Computed values

CuIrMn2 (Pmmm), uniaxially strained by -2.4% along [100] by PBE → theoretical bandgap 0.0 eV
Ni2HfSi2 (I4/mmm) by LDA → DOS within ~0.2 eV of E_F 0.524 states/eV per atom
ordered AlP0.75As0.25 (Amm2), biaxially strained by -3.6% in the (001) plane, cell otherwise fixed by LDA → strain-induced change in total energy 35.21 meV atom⁻¹, mean biaxial stress (tension positive) -8.032 GPa
bismuth oxyselenide (I4/mmm) by LDA → cell volume per atom 18 Å³ per atom; vs experiment: volume 18.49 Å³/atom (diffraction)
ordered Mg0.5Cd0.5S (R-3m), (0001) in-plane biaxial strain of -0.75% by PBE → effective mass of electrons 0.29 mₑ
AuGd2Sb4 (P-4m2) by SevenNet-0 (machine-learned potential) → bulk modulus B_0 65 GPa
4H-SiC (P63mc), -2.4% biaxial strain in the (0001) plane, other dimensions held by PBEsol → m_h* (harmonic average over directions) 0.746 mₑ, strain-induced change in total energy 24.11 meV atom⁻¹, mean biaxial stress (tension positive) -16.27 GPa; vs experiment: unstrained SiC (4H, P63mc): hole mass 1 m_e (density-of-states)
Hf3CN2 (P21/m) by r2SCAN → minimum distance from C to its nearest neighbors 2.238 Å, longest center-to-vertex distance in the C coordination polyhedron 2.277 Å
dipotassium diselenide (P-62m) by PBEsol (remark: doubtful) → total (electronic + ionic) dielectric constant 6
α-LiFeO2-type lithium indium oxide by LDA → theoretical minimum direct energy gap 2.775 eV
Sb2AlAs3 (P3m1), constrained to the In2AlAs3 lattice by rSCAN → DOS within ~0.2 eV of E_F 0.397 states/eV per atom
vanadium disulfide, two-dimensional structure, constrained to the WS2 lattice by PBE → electron affinity χ 5.9 eV